At the r2SCAN meta-GGA level, NaSn$_{2}$(PO$_{4}$)$_{3}$ in R$\bar{3}$c shows an electric field gradient V$_{zz}$ at P of 0.72 ×10²¹ V/m² and a P quadrupolar asymmetry parameter η$_{Q}$ of 0.13.
According to r2SCAN meta-GGA, La3Co2Si4 in C2/m has an enthalpy of formation of -0.66 eV atom⁻¹.
At the r2SCAN meta-GGA level, Ti3MnRu2Al3 in P-62m shows a worst-axis ρ$_{0λ}$ of 31.4 ×10⁻¹⁶ Ω m².
At the r2SCAN meta-GGA level, Cu$_{2}$C$_{5}$NH$_{4}$SBr in Pc shows a cell volume per atom of 13.0 Å^3/atom. Experiment gives Cu2C5NH4SBr (Pc) a volume of 13.11 Å³/atom (298 K, diffraction).
According to r2SCAN meta-GGA, CaZrAs2 in R3m has a reflectance at a wavelength of 450 nm of 31 %, a reflectance at a wavelength of 550 nm of 28 %, a reflectance at a wavelength of 633 nm of 40 % and a reflectance at a wavelength of 650 nm of 44 %.
At the r2SCAN meta-GGA level, Nb$_{4}$MoIr$_{5}$ in P4/mmm shows a ⟨ε$_{2}$^inter⟩ (800–2500 nm) of 20.
At the r²SCAN+rVV10 level, La5InSe4 in I4/m shows a K$_{0}$ of 66 GPa.
According to r2SCAN meta-GGA, PtGeTe in Pca2$_{1}$ has an energy above the ground-state hull of 14 meV per atom, a cohesion energy of 4.44 eV atom⁻¹, a mass per unit volume of 10.48 g/cc and a formation energy per atom including spin-orbit coupling of -0.473 eV atom⁻¹.